{"formula": "Cs3MnH5", "sg": "I4/mcm", "case": "K-for-Cs substitution (K_Cs) (8-fold site), 1 of 12 replaced", "xc": "PBEsol", "calculated widest gap near the Fermi level [eV]": 1.362, "calculated gap between filled and empty levels [eV]": 1.362}
{"formula": "LuH2Br", "case": "neutral H vacancy (10-fold site) in a sheet, 32-atom cell", "xc": "HSE12", "calculated widest gap near the Fermi level [eV]": 1.903, "calculated gap between filled and empty levels [eV]": 0.000}
{"formula": "petedunnite (CaZnSi2O6)", "case": "Fe-for-Si substitution (Fe_Si), 1 of 8 replaced", "xc": "r2SCAN+rVV10", "calculated widest gap near the Fermi level [eV]": 1.621, "calculated gap between filled and empty levels [eV]": 0.862}
{"formula": "Pb7S3Se3Te", "sg": "Cm", "case": "Sn-for-Pb substitution (Sn_Pb) (site 2 of 7), 1 of 21 replaced", "xc": "LDA", "calculated widest gap near the Fermi level [eV]": 0.287, "calculated gap between filled and empty levels [eV]": 0.287}
{"formula": "Mg4Zn3O7", "sg": "Imm2", "xc": "GW (G0W0@r2SCAN)", "calculated widest gap near the Fermi level [eV]": 4.591, "calculated gap between filled and empty levels [eV]": 4.591}
{"formula": "zinc-blende BeO", "case": "Cl-for-O substitution (Cl_O), 1 of 27 replaced", "measured": "undoped BeO (wurtzite, P63mc): band gap = 10.6 eV", "xc": "DD-RSH-CAM", "calculated widest gap near the Fermi level [eV]": 9.805, "calculated gap between filled and empty levels [eV]": 0.000}
{"formula": "delafossite CuInO2", "sg": "R-3m", "case": "Zn-for-In substitution (Zn_In), 1 of 7 replaced", "xc": "r²SCAN", "calculated widest gap near the Fermi level [eV]": 0.774, "calculated gap between filled and empty levels [eV]": 0.000}
{"formula": "Ag3SbSe3", "sg": "R-3", "case": "neutral He interstitial, 28-atom cell", "xc": "r2SCAN0", "calculated widest gap near the Fermi level [eV]": 1.686, "calculated gap between filled and empty levels [eV]": 1.686}
{"formula": "Tl2PdHg2Cl8", "sg": "C2/m", "case": "Cd-for-Tl substitution (Cd_Tl), 1 of 4 replaced", "xc": "HSE06", "calculated widest gap near the Fermi level [eV]": 1.144, "calculated gap between filled and empty levels [eV]": 0.234}
{"formula": "Ba4NiO6", "sg": "R-3c", "xc": "DD-PBE0", "calculated widest gap near the Fermi level [eV]": 2.786, "calculated gap between filled and empty levels [eV]": 2.786}
{"formula": "Ba2TiSnO6", "sg": "Fm-3m", "case": "Se-for-O substitution (Se_O), 1 of 24 replaced", "xc": "HSE03", "calculated widest gap near the Fermi level [eV]": 3.217, "calculated gap between filled and empty levels [eV]": 3.217}
{"formula": "LuTaO4", "sg": "C2/m", "case": "S-for-O substitution (S_O) (next to 1 Lu and 2 Ta), 1 of 24 replaced", "xc": "optB86b-vdW", "calculated widest gap near the Fermi level [eV]": 3.019, "calculated gap between filled and empty levels [eV]": 3.019}
{"formula": "Zn2GeSiN4", "sg": "Pm", "xc": "HSE06", "calculated widest gap near the Fermi level [eV]": 2.118, "calculated gap between filled and empty levels [eV]": 2.118}
{"formula": "ilmenite-type ZnSnO3", "sg": "R-3", "case": "P substituting for Zn, 12.5% P", "measured": "undoped ZnSnO3 (R-3): optical gap = 3.7 eV (at an unstated temperature, by optical absorption)", "xc": "r²SCAN", "calculated widest gap near the Fermi level [eV]": 1.156, "calculated gap between filled and empty levels [eV]": 0.000}
{"formula": "SiSe2", "sg": "C2/m", "case": "Te-for-Se substitution (Te_Se), 1 of 24 replaced", "measured": "undoped SiSe2 (phase not stated): band gap = 2.4 eV", "xc": "r2SCAN+D3(BJ)", "remark": "doubtful: it relaxed to a cell whose proportions differ from the given one's by over 8%", "calculated widest gap near the Fermi level [eV]": 1.936, "calculated gap between filled and empty levels [eV]": 1.936}
{"formula": "Al6As5Sb", "sg": "Pm", "case": "neutral vacant Al site (Va_Al) (site 2 of 6), 24 atoms per supercell", "xc": "PBEsol", "remark": "doubtful", "calculated widest gap near the Fermi level [eV]": 0.823}
{"formula": "InMnF3", "sg": "P-1", "case": "Bi-for-Mn substitution (Bi_Mn), 1 of 6 replaced", "xc": "HISS", "remark": "not the ground state", "calculated widest gap near the Fermi level [eV]": 0.537, "largest spin moment on one atom [μB]": 4.440}
{"formula": "post-perovskite MgSiO3", "case": "Ir-for-Mg substitution (Ir_Mg), 1 of 6 replaced", "measured": "undoped MgSiO3 (enstatite, Pbca): band gap = 8.8 eV (300 K, normal-incidence specular reflectance)", "xc": "HSE06", "calculated widest gap near the Fermi level [eV]": 3.125, "calculated gap between filled and empty levels [eV]": 3.125, "net spin moment of the cell [μB]": 1, "largest spin moment on one atom [μB]": 0.600}
{"formula": "Zn2BiSbO6", "sg": "R-3", "case": "neutral Zn vacancy, 40-atom cell", "xc": "HSE06", "calculated widest gap near the Fermi level [eV]": 3.184, "calculated gap between filled and empty levels [eV]": 0.000}
{"formula": "Zn8Ge8SiAs15", "sg": "C2", "xc": "HSE06", "calculated widest gap near the Fermi level [eV]": 0.906, "calculated gap between filled and empty levels [eV]": 0.000}
{"formula": "Ga5Al3Te3Se5", "sg": "P3m1", "case": "Fe-for-Ga substitution (Fe_Ga) (site 4 of 5), 1 of 15 replaced", "xc": "DD-r2SCANH", "remark": "doubtful", "calculated widest gap near the Fermi level [eV]": 0.647}
{"formula": "MgCd4Zn2Te7", "sg": "Imm2", "xc": "AK13", "calculated widest gap near the Fermi level [eV]": 2.076, "calculated gap between filled and empty levels [eV]": 2.076}
{"formula": "Cu6TaNbSe8", "sg": "F-43m", "xc": "r²SCAN", "calculated widest gap near the Fermi level [eV]": 1.630, "calculated gap between filled and empty levels [eV]": 1.630}
{"formula": "TeO3", "sg": "R-3c", "measured": "band gap = 3.25 eV (VF3-type rhombohedral (phase I, beta-TeO3), powder)", "xc": "HSE06", "calculated widest gap near the Fermi level [eV]": 3.014, "calculated gap between filled and empty levels [eV]": 3.014}